{"compound": "In3Al3P3Sb2As", "space_group": "P31m", "system": "(10-10) surface, 18.9 Å film", "method": "RPBE+D3", "calculated band gap [eV]": 0.5}
{"compound": "YLaO₃", "space_group": "P3m1", "method": "HSE06@PBE", "calculated band gap [eV]": 5.9}
{"compound": "Al₂GaAs₃", "space_group": "Immm", "method": "r2SCAN", "calculated band gap [eV]": 0.0}
{"compound": "PdSr₂O₃", "system": "(001)-oriented slab, approximately 13 Å thick, with Pb on the outermost Sr sites", "method": "PBEsol", "calculated band gap [eV]": 0.0}
{"compound": "VReSeS3", "system": "sheet", "method": "PBE", "calculated band gap [eV]": 1.0}
{"compound": "AuSbTe₂", "space_group": "R3m", "method": "PBE+D3(BJ)", "calculated band gap [eV]": 0.0}
{"compound": "SrCdZnAs2", "space_group": "P3m1", "system": "(11-20) surface, 6.5 Å film", "method": "HSE06@PBE", "calculated band gap [eV]": 1.0}
{"compound": "γ-GaSe", "space_group": "R3m", "system": "2D sheet, 4 layers thick", "method": "rev-vdW-DF2", "calculated band gap [eV]": 1.0, "experimental value": "GaSe (R3m): band gap 3.5 eV (film, doped, 1 layer, 77 K, Scanning tunnelling spectroscopy)"}
{"compound": "(101) tetragonal HgCu₂I₄ surface", "system": "film 11.1 angstroms in thickness", "method": "PBE", "calculated band gap [eV]": 1.0, "experimental value": "HgCu2I4 (I-42m): band gap 1.96 eV (film, optical measurement)"}
{"compound": "InIr₂Co₂Fe₃", "space_group": "Pmmm", "method": "PBEsol", "calculated band gap [eV]": 0.0}
{"compound": "MgV2O6", "space_group": "C2/m", "system": "(010) surface, 6.9 Å film", "method": "HSEsol", "calculated band gap [eV]": 4.3}
{"compound": "(100) AlGa surface", "space_group": "Aem2", "system": "film 13.7 angstroms in thickness", "method": "PBE", "calculated band gap [eV]": 0.0}